cubic Cu₂LaMg (space group Fm3̄m) / HSE06 hybrid DFT / electronic density of states near the Fermi level (within about 0.2 eV): 0.709 states/eV per atom / Fermi velocity averaged over the Fermi surface: 4.987 10⁵ m/s
tetragonal AlCu₃Te₄ (space group I4̄2m), +2% uniaxial strain parallel to [001] / r2SCAN meta-GGA / electronic density of states near the Fermi level (within about 0.2 eV): 0.594 states/eV per atom
tetragonal AlPt₆Zr (space group P4/mmm) / r²SCAN+SOC / electronic density of states near the Fermi level (within about 0.2 eV): 0.478 states/eV per atom
WTi8 (space group I4/mmm), on the lattice of WMo8 / vdW-DF3-opt1 / electronic density of states near the Fermi level (within about 0.2 eV): 1.848 states/eV per atom
hexagonal Ti₂MgB₆ (space group P6/mmm) / TPSS / electronic density of states near the Fermi level (within about 0.2 eV): 0.202 states/eV per atom
tetragonal Cr₇Mo (space group I4/mmm), under 6 GPa / HSE06 hybrid DFT / electronic density of states near the Fermi level (within about 0.2 eV): 0.342 states/eV per atom / polycrystalline shear modulus in the Voigt-Reuss-Hill approximation: 164.1 GPa / VRH Young's modulus: 419.4 GPa / elastic stiffness c11: 521.2 GPa / elastic stiffness c12: 258.6 GPa / elastic stiffness c13: 160.0 GPa
cubic CoCr₃ (space group Pm3̄n), -0.8% uniaxial strain parallel to [001] / DFT (PBEsol) / electronic density of states near the Fermi level (within about 0.2 eV): 1.451 states/eV per atom / spin polarization ratio near the Fermi energy: -8.84 % / maximum local spin moment: 0.659 μB / magnetocrystalline anisotropy energy E_MCA (positive favors an easy axis): 0.003 meV atom⁻¹ / magnetocrystalline anisotropy constant K (K > 0 for an easy axis): 0.049 MJ/m³ / M_orb for the most magnetic atomic species: 0.035 μB
hexagonal NbC (niobium carbide) (space group P6̄m2), +1.6% uniaxial strain parallel to [0001] / SCAN / electronic density of states near the Fermi level (within about 0.2 eV): 0.806 states/eV per atom / Fermi velocity averaged over the Fermi surface: 3.710 10⁵ m/s
orthorhombic Sc₂Se₃ (scandium(III) selenide) (space group Immm), lattice parameters set to Ag₂Se₃ values / AM05 / electronic density of states near the Fermi level (within about 0.2 eV): 0.715 states/eV per atom
tetragonal Al₃Cu₂Pd (space group P4/mmm), (001) in-plane biaxial strain of -1.6% / r2SCAN meta-GGA / electronic density of states near the Fermi level (within about 0.2 eV): 0.200 states/eV per atom / half-trace of the in-plane stress tensor (compression negative): -0.080 GPa
rhombohedral TaZrHfSe₆ (space group R3) / DFT-LDA / electronic density of states near the Fermi level (within about 0.2 eV): 0.372 states/eV per atom
tetragonal AuAlMn₂ (space group P4/mmm) / DFT-LDA / electronic density of states near the Fermi level (within about 0.2 eV): 0.920 states/eV per atom / Fermi velocity averaged over the Fermi surface: 2.510 10⁵ m/s / spin polarization ratio near the Fermi energy: 4.02 % / maximum local spin moment: 2.474 μB / M_orb for the most magnetic atomic species: 0.040 μB
tetragonal ZnAuY₄ (space group P4/mmm), (001) in-plane biaxial strain of +2.4% / WC / electronic density of states near the Fermi level (within about 0.2 eV): 1.488 states/eV per atom
trigonal ZrTi₂Se₄Te₂ (space group P3̄m1), lattice parameters set to Hf₂ZrSe₄Te₂ values / r²SCAN+D3(BJ) / electronic density of states near the Fermi level (within about 0.2 eV): 0.271 states/eV per atom
cubic perovskite strontium ferrate(IV), (111) in-plane biaxial strain of -1% / DFT (PBEsol) / electronic density of states near the Fermi level (within about 0.2 eV): 0.226 states/eV per atom / spin polarization ratio near the Fermi energy: -31.20 % / maximum local spin moment: 2.766 μB / strain energy per atom: 2.810 meV atom⁻¹ / half-trace of the in-plane stress tensor (compression negative): -3.786 GPa [measured: SrFeO3 (Pm-3m): ordered moment = 2.96 μB (for Fe, at 2 K, by neutron diffraction, on a single crystal)]
ReRh5Ni2 (space group I4/mmm) / mBEEF / electronic density of states near the Fermi level (within about 0.2 eV): 0.921 states/eV per atom / spin polarization ratio near the Fermi energy: -20.16 % / maximum local spin moment: 0.779 μB
tetragonal MoWLu₂ (space group P4mm), -3% biaxial strain parallel to (100), zero out-of-plane strain / DFT (PBEsol) / electronic density of states near the Fermi level (within about 0.2 eV): 0.814 states/eV per atom / Fermi velocity averaged over the Fermi surface: 3.547 10⁵ m/s / strain energy per atom: 29.31 meV atom⁻¹ / half-trace of the in-plane stress tensor (compression negative): -7.803 GPa
Ba2IrO4 (space group I4/mmm) / rVV10 / electronic density of states near the Fermi level (within about 0.2 eV): 0.534 states/eV per atom
In4GaAs3Sb2 (space group Imm2), +2.25% biaxial strain in the (010) plane / OFR2 / electronic density of states near the Fermi level (within about 0.2 eV): 0.559 states/eV per atom
La2FeTe (space group R-3m) / HSE06 hybrid DFT / electronic density of states near the Fermi level (within about 0.2 eV): 0.450 states/eV per atom / spin polarization ratio near the Fermi energy: -6.29 % / polycrystalline shear modulus in the Voigt-Reuss-Hill approximation: 19.57 GPa / VRH Young's modulus: 51.16 GPa / elastic stiffness c11: 69.96 GPa / elastic stiffness c12: 22.94 GPa
tetragonal Au₄Ni₃ (space group I4/mmm) / DFT (PBEsol) / electronic density of states near the Fermi level (within about 0.2 eV): 0.960 states/eV per atom / spin polarization ratio near the Fermi energy: -40.52 % / maximum local spin moment: 0.486 μB
B8 beryllium telluride / SCAN / electronic density of states near the Fermi level (within about 0.2 eV): 0.147 states/eV per atom
trigonal AgCo₂Mg₆ (space group P3̄m1) / MS2 / electronic density of states near the Fermi level (within about 0.2 eV): 0.383 states/eV per atom / spin polarization ratio near the Fermi energy: -22.07 % / maximum local spin moment: 1.721 μB
tetragonal Al₂Co₃Zr (space group P4/mmm) / DFT (PBEsol) / electronic density of states near the Fermi level (within about 0.2 eV): 0.612 states/eV per atom / polycrystalline shear modulus in the Voigt-Reuss-Hill approximation: 83.33 GPa / VRH Young's modulus: 216.4 GPa / elastic stiffness c11: 297.4 GPa / elastic stiffness c12: 93.39 GPa / elastic stiffness c13: 136.9 GPa